With PET-OMat-S (machine-learned potential), we obtain for NaCl-type yttrium antimonide a shear modulus (Hill average) of 31.40 GPa, a Young's modulus (Hill average) of 80.06 GPa, an elastic constant C11 of 138.8 GPa, an elastic constant C12 of 19.46 GPa and an elastic constant C44 of 19.82 GPa. Calculations on TiVO4 (space group Pmc21, #26) (+2% equibiaxial strain in (001)) with DFT-PBEsol yield a density of states within about 0.4 eV of the Fermi level of 0.232 states/eV per atom, a spin polarisation near the Fermi level of 72.35 % and a largest spin moment on one atom of 0.984 μB. With DFT-r2SCAN, we obtain for Fe2IrPd (space group P4/mmm, #123) (+1.6% equibiaxial strain in (001)) (remark: doubtful: the average over energy may be far from the value at the Fermi level itself, and can even change the other way) a density of states within about 0.4 eV of the Fermi level of 0.564 states/eV per atom. Calculations on TaV3C4 (space group Cmmm, #65) with PET-OMAD-S (machine-learned potential) yield a lowest optical phonon at the zone centre (negative if imaginary) of -67.84 cm⁻¹. Calculations on ScSn2NbO6 (space group P4/mmm, #123) with DFT-r2SCAN (remark: doubtful) yield a mean electron effective mass of 0.46 m_e. Calculations on yttrium nickel borocarbide (space group I4/mmm, #139) (3 GPa) with DFT-r2SCAN yield a density of states within about 0.2 eV of the Fermi level of 0.453 states/eV per atom. With PET-MAD-S 1.6 (machine-learned potential), we obtain for Hf4CN3 (space group Cmmm) a volume of 11.9 Å³/atom. With DFT-PBEsol, we obtain for NiWO4 (space group P2/c) a volume of 10.4 Å³/atom. Experiment gives it a volume of 10.65 Å³/atom (diffraction). With DFT-PBEsol, we obtain for cadmium(II) fluoride (space group P42/mnm, #136) (+1.2% equibiaxial strain in (001)) a lattice constant a of 5.182 Å, a lattice constant c of 3.475 Å, a density of 5.354 g/cm³, a mean distance to the nearest neighbour of 2.242 Å, a shortest distance from Cd to its first shell of neighbours of 2.242 Å and a longest distance from Cd to its first shell of neighbours of 2.245 Å. As measured, unstrained CdF2 (Fm-3m) has a density of 6.33 g/cm³ (298 K). Calculations on SnWS4 (space group P-6m2, #187) with PBE+D3(BJ) yield a lowest optical phonon at the zone centre (negative if imaginary) of 32.00 cm⁻¹. With GW (G0W0 from PBE), we obtain for tungsten disulphide (space group P63/mmc, #194) a computed band gap of 1.35 eV. In experiments on it, the band gap is 1.3 eV (single crystal, p-type). Calculations on cesium (space group Im-3m, #229) (under uniaxial strain of -1.6% in the [001] direction) with optB88-vdW yield a density of states within about 0.2 eV of the Fermi level of 1.307 states/eV per atom and a mean Fermi velocity of 5.447 10⁵ m/s.